{"compound": "L10 VPt", "system": "+2% (001) biaxial strain", "method": "DFT-HSE06", "volume [Å³/atom]": 14.2, "measured": "unstrained VPt (P4/mmm): volume = 14.08 Å³/atom (diffraction)"}
{"compound": "β-Sn", "space_group": "I41/amd", "method": "optB86b-vdW", "volume [Å³/atom]": 27.7, "measured": "volume = 27.06 Å³/atom (298 K, diffraction)"}
{"compound": "Sc6SiGeC2", "space_group": "Fm-3m", "system": "+1.6% biaxial strain in the (001) plane", "method": "SevenNet-0 (machine-learned potential)", "volume [Å³/atom]": 17.5}
{"compound": "CuAl2-type Zr₂Ni", "method": "EAM (force field)", "volume [Å³/atom]": 17.8, "measured": "volume = 18.32 Å³/atom (diffraction)"}